First-principles data

CaAu4ZnIn (I-4m2) by PBEsol → wavenumber of the lowest-lying optical phonon at the Brillouin zone centre (negative if imaginary) 18.39 cm⁻¹
Mg4SiGeO8 (P3m1) by LDA (remark: doubtful: it includes the strain energy of another functional's geometry) → formation energy referenced to the P-3m1 phases of Mg2SiO4 and Mg2GeO4 1.563 meV atom⁻¹
LaYIn2S6 (Pmn2_1) by mBEEF (remark: doubtful: the cell and its end members may not have kept one structure) → formation energy referenced to the Pnma phases of YInS3 and LaInS3 1.100 meV atom⁻¹
GaAuBi2 (R3m), at 1.5 GPa by r2SCAN → cell length a 4.347 Å, lattice parameter c 22.81 Å, theoretical density 9.138 g cm⁻³, average nearest-neighbour interatomic distance 2.718 Å, minimum first-shell distance around Au 2.757 Å, first-shell Au bond distance (max.) 2.758 Å
CdZn3Hg2S5Se (Cm), ε_biax = +3.6% in the (001) plane, all other strains zero by Stillinger-Weber (force field) → wavenumber of the lowest-lying optical phonon at the Brillouin zone centre (negative if imaginary) 46.40 cm⁻¹
PtAg2Zn3 (P4/mmm) by r2SCAN → near-Fermi-level density of states (DOS, window half-width ≈ 0.2 eV) 0.254 states/eV per atom
Hf4AgCu (P4/mmm) by SevenNet-0 (machine-learned potential) (remark: without LO-TO splitting) → highest Γ-point phonon frequency 149 cm⁻¹
KCd2AlS4 (I-42m) by r2SCAN → cell volume per atom 24.5 Å^3/atom
KLiPdO2 (C2/m) by TASK (remark: doubtful) → hole conductivity effective mass (directional harmonic mean) 2.611 m_e
AsSBr (P2_1/m) by r²SCAN+D3(BJ) → calculated energy gap 1.43 eV; vs observed: AsSBr (phase not stated): optical gap 2.67 eV (absorption edge)
Li5Pd (P-62m), cell parameters taken from Mg5Pd by r2SCAN (remark: without LO-TO splitting) → highest Γ-point phonon frequency 379 cm⁻¹
CaSnF6 (P312) by RPA@r²SCAN → enthalpy of formation -3.23 eV per atom
Cs3AuI2 (I4/mmm) by PBEsol (remark: without LO-TO splitting) → highest Γ-point phonon frequency 71 cm⁻¹
BaMgSe2 (P6_3/mmc) by r2SCAN → wavenumber of the lowest-lying optical phonon at the Brillouin zone centre (negative if imaginary) 47.50 cm⁻¹
ordered Ag2Te0.25Se0.75 (P1) by PBEsol → K_0 68 GPa
Mg2MoPt3 (P4/mmm) by r²SCAN+SOC → cell volume per atom 15.3 Å^3/atom
Mo3Ru4Al (Cmmm), cell parameters taken from Ta3Ru4Al by SOGGA → calculated energy gap 0.00 eV
Hf4ZrS5Se5 (P3m1) by rVV10 → calculated minimum direct band gap 0.892 eV
white tin (tin) by GFN1-xTB (tight binding) → cell volume per atom 22.2 Å^3/atom; vs observed: volume 27.05 Å³/atom (diffraction)
In2GaSbAs2 (Imm2) by r²SCAN0 → calculated minimum direct band gap 1.197 eV
HfZrTa2N2 (Imma) by PBEsol → near-Fermi-level density of states (DOS, window half-width ≈ 0.4 eV) 0.444 states/eV per atom, Voigt–Reuss–Hill shear modulus 107.5 GPa, Hill-averaged Young's modulus 279.8 GPa, highest phonon frequency at q = 0 for the cell used in the calculation 590.7 cm⁻¹, formation energy referenced to the P4/nmm phases of ZrTaN and HfTaN 0.690 meV atom⁻¹, ν_VRH 0.301
Y5ScWO12 (P1) by r²SCAN+rVV10 → enthalpy of formation -3.68 eV per atom
NaRa2O6Br (Fm-3m), -0.5% biaxial strain parallel to (001) by PET-MAD-S 1.6+D3(BJ) (machine-learned potential) → cell volume per atom 13.9 Å^3/atom
ordered In0.2Al0.8P (R3m), at 4.5 GPa by PBEsol+D3 → cell volume per atom 20.3 Å^3/atom